Computed values

compound  space group  case  functional  remark  result  lab value
La2Pd2O5(110) slab  P42/m  9.4 Å slab  PET-OMAD-S (machine-learned potential)  -  surface formation energy 0.82 J/m²  -
Sb4AsTe7  P-3m1  -  r²SCAN+D3(BJ)  -  formation energy per atom -0.06 eV per atom  -
CaAl2Te4(100) slab  P4/nbm  4.0 Å slab  HSE06 hybrid DFT  -  surface formation energy 0.17 J/m²  -
NbW2Mo  Fm-3m  -  HSE06 hybrid DFT  -  calculated energy gap 0.00 eV  -
MnCoAlB2  Amm2  -  r2SCAN meta-GGA  -  minimum optical phonon frequency ω_min at the Γ point (imaginary modes negative) 188.6 cm^-1  -
CaCu2O4  Pmna  -  DD-PBE0  -  calculated widest gap in the density of states around E_F 2.444 eV; calculated E_gap (HOMO-LUMO) 2.444 eV  -
Ti3WZn2  P4/mmm  Hg incorporated on the Zn sublattice, 1 out of 8  HSEsol  -  density of states N(E) averaged over approximately E_F ± 0.4 eV 0.568 states/eV per atom  -
brownmillerite dicalcium aluminate  -  -  HISS  -  calculated widest gap in the density of states around E_F 6.334 eV; calculated E_gap (HOMO-LUMO) 6.334 eV  -
Mg2NF(110) slab  I41/amd  5.9 Å slab  HSE06 hybrid DFT  -  calculated energy gap 1.87 eV  -
La6RuIr2Rh  R3  Y incorporated on the La sublattice (site 2 of 2), 1 out of 18  DFT (PBEsol)  -  density of states N(E) averaged over approximately E_F ± 0.4 eV 0.566 states/eV per atom  -
rutile ruthenium(IV) oxide  -  P incorporated on the Ru sublattice, doped with 12.5% phosphorus  r2SCAN meta-GGA  -  density of states N(E) averaged over approximately E_F ± 0.4 eV 0.584 states/eV per atom  -
MnBiS2Cl  Pnma  neutral S-on-Bi antisite, periodic cell with 40 atoms  DFT (PBEsol)  not the ground state  total spin magnetic moment of the cell 37 μ_B; largest atomic spin magnetic moment 4.346 μ_B  -
orthorhombic magnesium silicon nitride  -  Ir incorporated on the Si sublattice, 1 out of 8  HSE06 hybrid DFT  -  calculated widest gap in the density of states around E_F 1.586 eV; calculated E_gap (HOMO-LUMO) 1.586 eV; total spin magnetic moment of the cell 1 μ_B; largest atomic spin magnetic moment 0.407 μ_B  undoped MgSiN2 (wurtzite-type superstructure, orthorhombic, Pna21): band gap = 5.6 eV (powder, X-ray absorption and emission spectroscopy)
InGa2Al3Sb4P2  P1  -  PET-OMAD-S+D3(BJ) (machine-learned potential)  -  formation energy per atom -0.12 eV per atom  -
Ba2YZrO6  C2/m  neutral O monovacancy (4-fold site), 30-atom cell, chemical potentials of the pure elements  r²SCAN+D3(BJ)  doubtful: it includes the strain energy of another functional's geometry  E_f -0.22 eV  -
CsO3Br  R3m  -  HSE06 hybrid DFT  -  calculated energy gap 5.93 eV  -